Simulation summary

[r2SCAN+rVV10] Ba2PbAsP [#11]: calculated E_g^dir = 0.68 eV, calculated band gap with SOC = 0.38 eV
[DFT-HSE06] C6H8MnN2O4S [#63]: calculated E_g^dir = 4.11 eV
[r2SCAN+rVV10] C15H10N4O2 [#2]: calculated E_g^dir = 2.97 eV
[DFT-r2SCAN] Cs2Cu(SeO3)2 [#12]: calculated E_g^dir = 1.30 eV
[GW (G0W0 from r2SCAN)] 2H-SnS2 [P-3m1]: calculated E_g^dir = 2.98 eV, Z_VBM = 0.75, quasiparticle weight at the conduction band minimum = 0.79, calculated band gap with SOC = 2.59 eV, calculated direct band gap with SOC = 2.99 eV; vs experimental value: smallest direct gap 2.88 eV (optical measurement), band gap 2.3 eV (hexagonal)
[DFT-HSE06] CsSr2PuCl8 [#47]: calculated E_g^dir = 3.52 eV
[DFT-HSE06] C3H9N3O3 [#2]: calculated E_g^dir = 5.69 eV, calculated band gap with SOC = 5.63 eV
[DFT-HSE06] ThSnTe3 [P21/m]: calculated E_g^dir = 1.05 eV, calculated band gap with SOC = 1.01 eV, calculated direct band gap with SOC = 1.01 eV
[DFT-HSE06] C10H17NO3 [#4]: calculated E_g^dir = 6.36 eV, calculated band gap with SOC = 6.36 eV
[DFT-HSE06] UTi2O6 [C2/m]: calculated E_g^dir = 2.50 eV
[DFT-HSE06] Fr2Hf(BO3)2 [R-3m]: calculated E_g^dir = 4.28 eV, calculated band gap with SOC = 4.28 eV, calculated direct band gap with SOC = 4.28 eV
[DFT-HSE06] BaYbI4 [#10]: calculated E_g^dir = 2.79 eV, calculated band gap with SOC = 2.18 eV, calculated direct band gap with SOC = 2.18 eV
[r2SCAN+rVV10] KDyS2 [#166] (remark: 4f levels left out): calculated E_g^dir = 3.31 eV
[DFT-HSE06] LiAgPdF5 [#15]: calculated E_g^dir = 2.66 eV
[DFT-HSE06] NaTl2InCl4 [#10]: calculated E_g^dir = 2.07 eV, calculated band gap with SOC = 1.88 eV, calculated direct band gap with SOC = 1.92 eV
[DFT-HSE06] C10H8Br2N2Pb [#15]: calculated E_g^dir = 2.70 eV, calculated band gap with SOC = 2.63 eV, calculated direct band gap with SOC = 2.63 eV